Calculated properties

With DFT (r2SCAN), we obtain for RuGa2 intermetallic in No. 139 an elastic constant C44 of 141.8 GPa, a Poisson's ratio (Voigt–Reuss–Hill average) of 0.255, a longitudinal wave velocity of the polycrystalline aggregate of 5.823 km/s, an isotropic aggregate VS of 3.340 km/s and a Debye temperature from elastic constants of 458.4 K. Experimentally, RuGa2 (orthorhombic TiSi2 type, Fddd) has a Debye temperature of 450 K (ceramic, from elastic constants, ultrasonic pulse echo). Calculations on the zinc nitride ZnN6 in No. 5 with PET-OMat-S (machine-learned potential) yield a volume per atom of 15.4 A^3/atom. Calculations on wolframite indium tantalate with DFT (r2SCAN) yield a formation energy of -2.63 eV per atom. Calculations on Zr2MoAu intermetallic in No. 225 (under biaxial strain of +3% in the (001) plane, other dimensions fixed) with EAM (force field) (remark: without LO-TO splitting) yield a top zone-centre optical mode of 185 cm^-1. Calculations on Ca2PdSn intermetallic in No. 123 with rev-vdW-DF2 (remark: doubtful) yield an electronic DOS in a window of about ±0.2 eV centered on the Fermi energy of 0.350 states/eV per atom and an average band velocity magnitude at EF of 7.636 10⁵ m/s. Calculations on Ga5P2As2Sb in No. 160 with hybrid DFT (HSE06) yield a computed smallest valence-to-conduction band gap at the same k-point of 0.518 eV and a hole effective mass (harmonic mean over directions) of 0.188 m_e. With DFT (PBEsol), we obtain for Rb2Li2PtO4 in C2/m an electron effective mass m* of 3.07 m_e. With DFT (PBEsol), we obtain for V2Al2Zn intermetallic in No. 2 an average bond length from Zn to its 12 closest atoms of 2.736 Å. Calculations on the sodium lanthanum bismuth sulfide Na2LaBiS4 in No. 10 (+0.5% strain applied along the [100] axis) with DFT (PBEsol) yield a volume per atom of 24.2 A^3/atom. With HSE06+D3(BJ), we obtain for TaSn2Se4Te2 in No. 12 a computed electronic band gap of 0.00 eV. Calculations on RhNiCu6 intermetallic in No. 123 with PET-OMat-S (machine-learned potential) (remark: without LO-TO splitting) yield a top zone-centre optical mode of 251 cm^-1. With PET-OMat-S+D3(BJ) (machine-learned potential), we obtain for zinc blende beryllium sulphide (-1% strain applied along the [110] axis) a volume per atom of 13.9 A^3/atom. With optB86b-vdW, we obtain for WPt2Ni intermetallic in No. 123 a magnetization M of 0.23 Bohr magnetons per atom. Calculations on ordered Mn2Ga0.5Al0.5 in No. 65 with DFT (r2SCAN) yield a length of lattice vector a of 3.928 Å, a cell parameter along the b axis of 8.812 Å, a c-axis lattice parameter of 3.928 Å, a density of 7.729 g cm⁻³ and an average nearest-neighbour interatomic distance of 2.398 Å. Calculations on the lithium strontium phosphide LiSrP in No. 187 with PET-OMat-S (machine-learned potential) yield a formation energy of -0.91 eV per atom. Calculations on zirconium(IV) sulfide in No. 12 with DFT (PBEsol) yield a Debye temperature from elastic constants of 331.9 K.